DFT results

## Ta5C2Ge2Sn (R3m)
HSE06 results
calculated band gap: 0.0 eV

## NiO2 (P6_3mc), (0001) plane strained biaxially by -1.5%
vdW-DF-cx results
remark: doubtful: it relaxed to a cell whose proportions differ from the given one's by over 8%; without LO-TO splitting
highest zone-center phonon: 672 cm⁻¹

## Pb3SnSe2Te2 (Fmm2)
rSCAN results
calculated band gap: 0.2 eV

## Ca3BBiO3 (P63/mmc)
LDA results
formation energy: -2.5 eV per atom

## Au3C (R-3m)
PBEsol results
bulk modulus: 132 GPa

## LiPbP (P4/nmm)
PET-OMAD-S+D3(BJ) (machine-learned potential) results
bulk modulus: 55 GPa

## B2 RuSc
PBEsol results
bulk modulus: 156 GPa

## GeBi2S4 (R-3m)
rVV10 results
volume: 25 Å³ per atom

## SnLa2MgO6 (R-3)
SOGGA results
remark: without LO-TO splitting
highest zone-center phonon: 671 cm⁻¹
expt.: SnLa2MgO6 (P21/c): highest zone-centre phonon 668.6 cm⁻¹ (powder, Raman)

## Mg4SrO5 (C2/m)
PBEsol results
volume: 11 Å³ per atom

## CrTe2 (Pa-3)
r2SCAN+rVV10 results
formation energy: -0.3 eV per atom

## GaBP2 (Pmc2_1)
MS1 results
electron effective mass: 0.31 electron masses